First-principles data

the Ir3 O8(100) surface (P2_1/c) (slab: large) was studied in RPBE, where its adsorption energy of H2O by RPBE equals -0.09 eV.
Within HSE06 hybrid DFT, HfTe4 (P21/m) is found to have a computed band gap of 0.61 eV.
hexagonal perovskite Ba5Ta4O15 was studied in HSE06 hybrid DFT, where its computed band gap equals 4.64 eV. Experiment gives it a band gap of 4.5 eV (powder, diffuse reflectance).
KScGeO4 (Pnma) was studied in r2SCAN+rVV10, where its density equals 3.39 g/cm³, its energy above competing phases equals 77 meV/atom and its cohesive energy equals 5.52 eV/atom.
As2 Cd2 S1 Sr2 (R-3m) was studied in r2SCAN+rVV10, where its formation energy equals -1.26 eV per atom.
Mn1 O6 Pt2 (Pnnm) was studied in r2SCAN+U, where its largest atomic moment equals 2.72 μB, its magnetisation equals 0.38 T and its lead of parallel spins over the best other order equals 6 meV per magnetic atom.
Cd2 F2 S1 (Cc) was studied in r2SCAN+D4, where its magnetic moment equals 0.00 μB per atom.
Cd1 S1 (P6_3/mmc) was studied in r2SCAN+rVV10, where its volume equals 20.1 Å³ per atom. In the lab, Cd1 S1 (F-43m) shows a volume of 24.81 Å³/atom (diffraction).
Within r2SCAN+rVV10, the Ge8 S1 Se7(11-2) surface (Cc) is found to have a surface energy of 0.42 J/m².
Al1 Ga16 Os6 Sc6 (Fm-3m) was studied in r2SCAN meta-GGA, where its formation energy equals -0.48 eV per atom.
Within r2SCAN+rVV10, F4 Sn1 Sr1 (P4/nmm) is found to have a magnetic moment of 0.00 μB per atom.
Al4 C1 O4 (Cmc2_1) was studied in r2SCAN+rVV10, where its computed band gap equals 3.85 eV.
Within r2SCAN meta-GGA, Mg3 Mn2 N10 Ti5 (P2_1/m) is found to have a largest atomic moment of 3.45 μB, a magnetisation of 0.00 T, a size of the spin polarisation at Fermi level of 0.00 % and a lead of parallel spins over the best other order of -17 meV per magnetic atom.
V(Ga)× in Ga1 Lu2 Pt1 (Fm-3m) was studied in r2SCAN meta-GGA, where its change of the net moment by a vacancy equals 0.00 μB.
the antiperovskite Ni3ZnC(210) surface (treated as non-magnetic) was studied in r2SCAN meta-GGA, where its surface energy equals 2.02 J/m².
C2 Pb3 Zr4 (P3m1) was studied in r2SCAN meta-GGA, where its bulk modulus equals 105 GPa.
B4 Nb3 Re2 Ti1 (Amm2) was studied in r2SCAN meta-GGA, where its volume equals 11.8 Å³ per atom.
RbSbS3 (Pbcm) was studied in r2SCAN+rVV10, where its formation energy equals -0.60 eV per atom.
B on Si's site in AgInSiSe4 (I-4) was studied in the study of a defect (r2SCAN, along one configuration coordinate), where its room-temperature width of the acceptor's emission band equals 0.44 eV and its defect's Huang-Rhys factor equals 24.1.
Within r2SCAN meta-GGA, Ge7 Ru13 Ti8 (P4/nmm) (remark: the magnetic order is undecided) is found to have a largest atomic moment of 0.43 μB, a magnetisation of 0.00 T, a size of the spin polarisation at Fermi level of 0.00 % and a lead of parallel spins over the best other order of -4 meV per magnetic atom.
Cs1 Pt2 Zn3 (Cmcm) was studied in r2SCAN meta-GGA, where its magnetic moment equals 0.00 μB per atom.
Within r2SCAN meta-GGA, SrSc8As4Se6 (P2/m) is found to have a shear modulus of 44 GPa and a Young's modulus of 107 GPa.
Within r2SCAN meta-GGA, Bi2 Ca3 Pd15 (P4/mmm) is found to have a bulk modulus of 121 GPa.
As2 Cr4 O11 (P-1) was studied in r2SCAN meta-GGA, where its volume equals 10.7 Å³ per atom.
MgSc7In8Te16 (C2/m) was studied in r2SCAN+rVV10, where its magnetic moment equals 0.00 μB per atom.
Within r2SCAN meta-GGA, the Cu1 Ni1 Ti1(110) surface (I4mm) (treated as non-magnetic) is found to have a surface energy of 1.93 J/m².
Ti5N6H2 (R-3m) was studied in r2SCAN meta-GGA, where its magnetic moment equals 0.00 μB per atom.
Within r2SCAN meta-GGA, Mg2 N3 P1 (Cc) is found to have a density of 3.09 g/cm³, an energy above competing phases of 85 meV/atom and a cohesive energy of 4.57 eV/atom.
F1 Ga1 H2 O2 (P2_12_12_1) was studied in r2SCAN meta-GGA, where its electron effective mass equals 0.43 electron masses.
BiS (P-3m1) was studied in r2SCAN+rVV10, where its volume equals 27.6 Å³ per atom.
CuAl3O6 (Pna21) was studied in r2SCAN meta-GGA, where its formation energy equals -2.58 eV per atom.
BiTa6O10(AsO4)5 (P2) was studied in r2SCAN+rVV10, where its bulk modulus equals 86 GPa.